* cubic perovskite PbSnO3 (Pm-3m): MACE-MPA-0 (machine-learned potential) mean atomic volume 14.0 Å³ per atom; vs expt.: PbSnO3 (Fd-3m): volume 15.39 Å³/atom (diffraction)
* Ga2AlAs3 (P3m1): GFN1-xTB (tight binding) mean atomic volume 23.2 Å³ per atom
* cubic BaZrO3, under uniaxial strain of +2.4% in the [111] direction: GLLB-SC conduction-band effective mass 0.58 m₀
* Li7TaSe6 (R3): MACE-MPA-0 (machine-learned potential) C44 19.11 GPa, Hill-averaged Poisson ratio 0.311, longitudinal sound speed in the polycrystalline material 3.644 km/s, vt (polycrystal) 1.908 km/s, θD from elastic constants 231.9 K
* SnWO5 (Pmc21): HSE06 theoretical Eg 3.71 eV
* Ni3AgCu2Sn2 (Cmmm), -0.8% (100) biaxial strain: PBE maximum first-shell Sn–neighbour separation r_max 2.926 Å, lattice strain perpendicular to the (100) planes 0.992 %
* MnBr2, 2D slab, cell parameters taken from MnCl2: HSE06 electron affinity 3.19 eV
* GeSi2O6 (C2): PET-OMat-S (machine-learned potential) mean atomic volume 13.6 Å³ per atom
* Tl3TaSe4 (I-43m): WC (remark: doubtful) hole effective mass (harmonic mean over directions) 1.016 m₀
* Ni3Sn2Bi2 (C2/m): r2SCAN mean atomic volume 19.3 Å³ per atom
* B5AlN6 (P3m1): PET-OMAD-S (machine-learned potential) C44 152.4 GPa, Hill-averaged Poisson ratio 0.204, Vickers hardness predicted by an empirical model 35.51 GPa, longitudinal sound speed in the polycrystalline material 13.54 km/s, vt (polycrystal) 8.255 km/s, θD from elastic constants 1446 K
* Hf2Pt2Se3S5, 2D slab: HSE06@PBE theoretical lowest direct band-gap energy E_dir 1.946 eV
* Ni3Zn2Al (P4/mmm), under uniaxial strain of -2.4% in the [110] direction: PBE density of states within about 0.2 eV of the Fermi energy 0.440 states/eV per atom, energy relative to the unstrained structure 1.385 meV atom⁻¹, stress along the uniaxial loading direction (positive for tension) -1.567 GPa
* CrMoN2 (P-3m1), -3% (10-10) biaxial strain: LDA (remark: doubtful) density of states within about 0.2 eV of the Fermi energy 0.664 states/eV per atom, Fermi velocity averaged over the Fermi surface 4.279 10⁵ m/s
* Ta3Nb3AsP5 (Cm), -3.6% uniaxial strain along [001], other dimensions held: PBEsol mean nearest-neighbor separation 2.484 Å, d_min(Nb–first shell) 2.463 Å, maximum first-shell Nb–neighbour separation r_max 2.553 Å
* InGaAl2O6 (R3), under uniaxial strain of +3% in the [1-100] direction: HSE06@PBE theoretical lowest direct band-gap energy E_dir 4.578 eV